PBE+U predicts that Cl6 Gd1 Na3 (No. 148) has a cell volume per atom of 28.0 Å^3/atom.
In the lab, unstrained SiO2 (P3121) shows a volume of 12.56 Å³/atom (diffraction). non-SCC DFTB (tight binding) predicts that SiO2 (Fddd) (+3.6% uniaxial strain along [001]) has a cell volume per atom of 13.1 Å^3/atom.
SevenNet-0 (machine-learned potential) predicts that Na1 Zn2 (No. 191) (remark: doubtful: it relaxed to a cell whose proportions differ from the given one's by over 8%) has a cell volume per atom of 20.1 Å^3/atom.
rev-vdW-DF2 gives Br2 Ni2 O1 S1 (No. 25) (at p = 3 GPa) a cell volume per atom of 17.2 Å^3/atom.
In the lab, unstrained LiNbO3 (R-3c) shows a volume of 10.29 Å³/atom (diffraction). WC predicts that paraelectric lithium niobate (No. 167) (+3% equibiaxial strain in (0001)) has a cell volume per atom of 11.1 Å^3/atom.
DFT-r2SCAN predicts that O5 Ti1 W1 (No. 6) (at p = 2.5 GPa) has a cell volume per atom of 11.8 Å^3/atom.
PET-OMat-S (machine-learned potential) gives ordered Nb$_{0.5}$Ta$_{0.5}$Al$_3$ (No. 12) (-2% equibiaxial strain in (001)) a cell volume per atom of 15.6 Å^3/atom.
When CuInO2 (R-3m) is measured, the volume is 13.60 Å³/atom (diffraction). DFT-PBE gives delafossite CuInO2 (R-3m) a cell volume per atom of 14.3 Å^3/atom.
DFT-PBEsol gives C1 Hf3 Mo3 N5 (No. 10) a cell volume per atom of 10.8 Å^3/atom.
DFT-PBE predicts that Ca1 Hf2 O7 Sr2 (No. 107) has a cell volume per atom of 14.6 Å^3/atom.
PET-MAD-S 1.6 (machine-learned potential) gives Ta4CN (P312) (+1.6% biaxial strain in the (11-20) plane) a cell volume per atom of 13.8 Å^3/atom.
PET-MAD-S 1.6 (machine-learned potential) predicts that ordered AlP$_{0.75}$As$_{0.25}$ (No. 38) (+2% equibiaxial strain in (001)) has a cell volume per atom of 21.5 Å^3/atom.
DFT-PBE predicts that Ti1 W1 (No. 65) has a cell volume per atom of 16.1 Å^3/atom.
SCAN gives Al3 As1 Sb2 (No. 119) a cell volume per atom of 27.1 Å^3/atom.
DFT-r2SCAN predicts that GaBSb2 (P-4m2) has a cell volume per atom of 23.2 Å^3/atom.
DFT-PBEsol gives C1 Cr1 Mo1 N1 (No. 8) a cell volume per atom of 9.5 Å^3/atom.
In experiments on PbTiO3 (P4mm), the volume is 12.62 Å³/atom (298 K, diffraction). DFT-PBEsol predicts that cubic lead titanate has a cell volume per atom of 12.0 Å^3/atom.
In the lab, CeNiSn (Pnma) at ambient pressure shows a volume of 21.77 Å³/atom (diffraction). DFT-PBEsol predicts that CeNiSn (P63/mmc) (at 1 GPa) has a cell volume per atom of 20.8 Å^3/atom.
As measured, K2Te (Fm-3m) at ambient pressure has a volume of 45.15 Å³/atom (diffraction). PET-OMAD-S (machine-learned potential) gives antifluorite potassium telluride (at p = 3 GPa) a cell volume per atom of 37.8 Å^3/atom.
DFT-PBEsol gives LiAuSn2 (P-3m1) (-1% uniaxial strain along [0001]) a cell volume per atom of 21.8 Å^3/atom.
PET-OMat-S (machine-learned potential) predicts that InAlPSb (R3m) has a cell volume per atom of 28.2 Å^3/atom.
PET-OMat-S (machine-learned potential) predicts that Ge2 Si1 Zr1 (No. 156) has a cell volume per atom of 25.1 Å^3/atom.
When unstrained InS (Pnnm) is measured, the volume is 23.29 Å³/atom (diffraction). revPBE+D3(BJ) predicts that indium monosulfide (No. 12) (+0.5% equibiaxial strain in (001)) has a cell volume per atom of 22.5 Å^3/atom.
EAM (force field) predicts that Al1 Co2 Mo1 (No. 225) (-1.5% uniaxial strain parallel to [001]) has a cell volume per atom of 13.7 Å^3/atom.
DFT-PBE predicts that Au1 Bi2 Mg4 Sb3 (No. 6) has a cell volume per atom of 30.9 Å^3/atom.
PET-MAD-S 1.6 (machine-learned potential) gives Al6 Ta1 Ti1 (No. 123) (+0.5% equibiaxial strain in (001)) a cell volume per atom of 15.7 Å^3/atom.
PET-OMat-S (machine-learned potential) predicts that Bi1 Mn1 Pd1 Sb1 (No. 156) (-1.5% equibiaxial strain in (0001)) has a cell volume per atom of 21.9 Å^3/atom.
DFT-r2SCAN predicts that Ge2 Nb1 Si2 Ti3 (No. 47) (+1% uniaxial strain parallel to [001]) has a cell volume per atom of 15.6 Å^3/atom.
DFT-PBEsol predicts that Co1 Fe2 Ni4 Pd1 (No. 47) (-0.75% uniaxial strain parallel to [010]) has a cell volume per atom of 11.2 Å^3/atom.
optB88-vdW gives Cu1 O2 Sn1 (No. 99) a cell volume per atom of 15.7 Å^3/atom.
PET-MAD-S 1.6 (machine-learned potential) gives Nb1 O8 Ti2 W1 (No. 44) (-1% uniaxial strain parallel to [010]) a cell volume per atom of 10.9 Å^3/atom.
DFT-PBEsol gives ordered Al$_{0.5}$Ga$_{0.5}$P$_{0.5}$As$_{0.25}$Sb$_{0.25}$ (No. 8) (-1.5% equibiaxial strain in (100)) a cell volume per atom of 22.4 Å^3/atom.